Computed values

With DFT-r2SCAN, we obtain for SrEuS2 (R-3m, #166) a largest atomic moment of 6.81 μB, a magnetisation of 0.77 T, a size of the spin polarisation at Fermi level of 97 % and a lead of parallel spins over the best other order of 3 meV per magnetic atom.
Calculations on KCo4O8 (I4/m, #87) with DFT-r2SCAN yield a density of 5.32 g/cm³, an energy above competing phases of -46 meV/atom, a cohesive energy of 4.63 eV/atom and a states at Fermi level of 0.17 per eV per atom.
Calculations on Ac2InSe4Cl (C2/m, #12) with r2SCAN+rVV10 yield a theoretical band gap of 0.8 eV.
Calculations on Fe3Zn (Pm-3m, #221) with DFT-r2SCAN yield a lead of parallel spins over the best other order of 135 meV per magnetic atom.
With DFT (LDA), we obtain for Li2BaCl4 (I-42m, #121) (compare: mixture) a volume in LDA of 22.62 Å³ per atom and a formation energy in LDA of -2.211 eV per atom.
With DFT-r2SCAN, we obtain for Sr2Rh (Fm-3m, #225) a formation energy of -0.1 eV per atom.
Calculations on NaFe(SeO4)2 (C2/m) with DFT-PBE yield a volume of 14 Å³ per atom. In the lab, it shows a volume of 13.34 Å³/atom (diffraction).
With DFT-HSE06, we obtain for Mn2SeS (I-42d, #122) a formation energy of -1.1 eV per atom.
Calculations on LaAu (Pnma, #62) with DFT-PBE yield a magnetic moment of 0.0 μB per atom.
Calculations on Mg3Mn2Cr2Se7 (Immm, #71) with r2SCAN+rVV10 yield a density of 5.06 g/cm³, a cohesive energy of 3.82 eV/atom and a states at Fermi level of 0.283 per eV per atom.
With DFT-HSE06, we obtain for Sr2ZnN2 (I4/mmm, #139) a theoretical band gap of 1.7 eV.
Calculations on UNb2B4 (Immm) (no spin) with DFT-r2SCAN yield a density of 9.48 g/cm³, a cohesive energy of 6.76 eV/atom and a states at Fermi level of 0.455 per eV per atom.
Calculations on HfTiCo4Si2 (P4/mmm) with DFT-r2SCAN yield a volume of 12 Å³ per atom.
Calculations on Hf7O8N4 (P1) with DFT-PBE yield a magnetic moment of 0.0 μB per atom.
With DFT-HSE06, we obtain for BrCl (P-1) a theoretical band gap of 2.3 eV.
Calculations on BaTiO3 (I-43m) with DFT-r2SCAN yield a volume of 13 Å³ per atom. In the lab, BaTiO3 (R3m) shows a volume of 12.84 Å³/atom (diffraction).
Calculations on MoO3 (P21/c, #14) with r2SCAN+rVV10 yield a density of 4.63 g/cm³, an energy above competing phases of -40 meV/atom and a cohesive energy of 5.73 eV/atom. Experiment gives MoO3 (orthorhombic, Pnma) a density of 4.6 g/cm³ and a cohesive energy of 2136 kJ/mol (atomization energy at 0 K).
With DFT-r2SCAN, we obtain for CaMn2N2 (P-4m2, #115) a density of 4.21 g/cm³ and a cohesive energy of 4.31 eV/atom.
With DFT-r2SCAN, we obtain for BaZnPb (P63/mmc, #194) a density of 6.87 g/cm³, an energy above competing phases of 19 meV/atom, a cohesive energy of 2.66 eV/atom and a states at Fermi level of 0.14 per eV per atom.
With DFT-r2SCAN, we obtain for Cu4TiS4 (I-42m, #121) (NM calculation) a shear modulus of 40 GPa and a Young's modulus of 103 GPa.
With r2SCAN+rVV10, we obtain for Ge3As2Te2 (R-3m, #166) a formation energy of 0.1 eV per atom.
With DFT-r2SCAN, we obtain for Ba3TaVO8 (R3m, #160) a formation energy of -3.2 eV per atom.
With DFT-PBE, we obtain for V2FeB6 (P6/mmm) a volume of 8 Å³ per atom.
Calculations on MnNiSn (F-43m) (compare: mixture) with DFT-PBEsol yield a volume in PBEsol of 16.13 Å³ per atom, a formation energy in PBEsol of -0.015 eV per atom and a largest moment on an atom in PBEsol of 3.16 μB.
Calculations on La2GdNi6 (P-3m1, #164) with DFT-r2SCAN yield a bulk modulus of 115 GPa.
With r2SCAN+rVV10, we obtain for FrRaF3 (R-3c, #167) a theoretical least direct gap of 5.38 eV.
With r2SCAN+U, we obtain for SmMoO4 (C2/c, #15) a formation energy of -2.8 eV per atom.
Calculations on HgZn2WN4 (Pmn21, #31) with DFT-r2SCAN yield a formation energy of -0.1 eV per atom.
With r2SCANh, we obtain for Ra2LaTaO6 (P-3m1) a theoretical band gap of 4.5 eV.
Calculations on HfTaTe (P4/nmm, #129) with DFT-PBE yield a theoretical band gap of 0.0 eV.
With DFT-HSE06, we obtain for NaCu2VSe4 (Cc, #9) a theoretical least direct gap of 1.71 eV.
Calculations on V2NiH6 (Immm, #71) with DFT-r2SCAN yield a volume of 6 Å³ per atom.